[PBEsol] Ta₃NbCo₄Ge₄ (P4̄3m, cubic), +1% [110] uniaxial strain: volume = 15 Å³ per atom
[HSE06] In₅N₂PAs₂ (Imm2, orthorhombic): volume = 22 Å³ per atom
[r2SCAN+rVV10] Ni3Ga (I4/mmm): volume = 11 Å³ per atom
[HSEsol+SOC] TaVNi2Al2 (P-4m2): volume = 15 Å³ per atom
[PET-OMat-S (machine-learned potential)] LaCoGe (P4/nmm, tetragonal) (remark: doubtful: it relaxed to a cell whose proportions differ from the given one's by over 8%): volume = 21 Å³ per atom [experimental value: volume = 20.60 Å³/atom (diffraction)]
[MACE-MPA-0 (machine-learned potential)] Hf4RhZn (P4/mmm): volume = 19 Å³ per atom
[HSE06] Ca₂MgTeO₆ (C2/m, monoclinic): volume = 12 Å³ per atom
[LDA] 2H-vanadium ditelluride: volume = 24 Å³ per atom [experimental value: VTe2 (C2/m): volume = 24.47 Å³/atom (diffraction)]
[MACE-MPA-0 (machine-learned potential)] Ga₅P₄Sb (I4̄m2, tetragonal): volume = 22 Å³ per atom
[N12] beryllium selenide (P4₂/mnm, tetragonal): volume = 17 Å³ per atom
[SevenNet-0 (machine-learned potential)] Y₂Sc₆O (Fm3̄m, cubic): volume = 24 Å³ per atom
[HSE06] chalcopyrite CdSnSb₂, (100) in-plane biaxial strain of -2.4%: volume = 34 Å³ per atom
[TM] rock-salt ZrN (Fm-3m): volume = 12 Å³ per atom [experimental value: volume = 11.99 Å³/atom (diffraction)]
[HSE06] LaNiPdAs2 (I-4m2): volume = 18 Å³ per atom
[r2SCAN] WMoTiC3 (P-6): volume = 10 Å³ per atom
[TM] Nb₂Ni (I4/mcm, tetragonal): volume = 15 Å³ per atom
[HSE06] YScAl₂N₄ (P4mm, tetragonal): volume = 11 Å³ per atom
[PET-OMAD-S (machine-learned potential)] Ti₂V₃C₄ (C2/m, monoclinic), under 8 GPa pressure: volume = 10 Å³ per atom
[AM05] AuZn₃ (Pm3̄m, cubic): volume = 15 Å³ per atom [experimental value: AuZn3 (Pm-3n): volume = 15.43 Å³/atom (diffraction)]
[HSE06] La₃AuS₆ (P1̄, triclinic), (001) in-plane biaxial strain of -3.6%: volume = 25 Å³ per atom
[PBEsol] ZrTa₂PdZn₂ (I4mm, tetragonal): volume = 16 Å³ per atom
[PBEsol] NiAuSn (I4/mmm), +0.75% uniaxial strain along [100]: volume = 17 Å³ per atom
[PBEsol+D3(BJ)] Mg₆SnO₈ (Fm3̄m, cubic): volume = 10 Å³ per atom
[PET-OMAD-S (machine-learned potential)] CdSnTe₂ (R3̄m, rhombohedral): volume = 29 Å³ per atom
[r2SCAN] Ca₃ZnN₂O (P4/mmm, tetragonal): volume = 15 Å³ per atom
[vdW-DF3-opt2] Ti3WN2 (Imma): volume = 12 Å³ per atom
[PBEsol] ScMoSnN (P3̄m1, trigonal): volume = 15 Å³ per atom
[r2SCAN+D3(BJ)] Li₂RuCl₆ (R3̄, rhombohedral): volume = 21 Å³ per atom
[HSE06+D3(BJ)] Ti₂Sn₃S₇Se₃ (P3m1, trigonal), +0.75% [112̄0] uniaxial strain (remark: doubtful): volume = 21 Å³ per atom
[PBEsol] MgCd₅ (P6̄2m, hexagonal): volume = 21 Å³ per atom
[r2SCAN] Ga₇NP₃As₃ (R3m, rhombohedral): volume = 20 Å³ per atom
[MS1] palladium ditelluride (P3̄m1, trigonal): volume = 24 Å³ per atom [experimental value: volume = 23.90 Å³/atom (113 K, diffraction)]